DFT results

* Al<sub>3</sub>As<sub>4</sub>In (P-43m, No. 215): GGA-PBEsol volume 24.0 Å^3/atom
* CrMg<sub>2</sub>MoO<sub>8</sub> (Amm2, No. 38): SevenNet-l3i5 (machine-learned potential) volume 13.3 Å^3/atom
* In2GaAlAs4 (Cm): PET-OMAD-S (machine-learned potential) volume 25.5 Å^3/atom
* diantimony tritelluride (R-3m, No. 166): DFT-LDA volume 31.4 Å^3/atom [measured: volume 31.24 Å³/atom (diffraction)]
* In<sub>2</sub>N<sub>6</sub>Sc<sub>3</sub>Y (Pmm2, No. 25): PET-OMat-S (machine-learned potential) volume 12.6 Å^3/atom
* Li<sub>2</sub>Na<sub>3</sub>O<sub>6</sub>Re (C2, No. 5): r²SCAN volume 10.6 Å^3/atom
* CoPtGe2 (Pmn21): GGA-PBE volume 15.1 Å^3/atom
* carbon (R-3m, No. 166): rev-vdW-DF2 volume 9.0 Å^3/atom [measured: C (Fd-3m): volume 5.67 Å³/atom (323 K, diffraction)]
* lead zirconate titanate 50/50 (P4mm, No. 99): MACE-MPA-0 (machine-learned potential) volume 14.7 Å^3/atom
* Ni2PdSb4 (C2/m): PET-OMat-S (machine-learned potential) volume 20.1 Å^3/atom
* 4H-Ge (P63/mmc): MACE-MPA-0 (machine-learned potential) volume 23.5 Å^3/atom [measured: Ge (Fd-3m): volume 22.64 Å³/atom (298 K, diffraction)]
* TiMo2WGe8 (Pm): GGA-PBEsol volume 15.7 Å^3/atom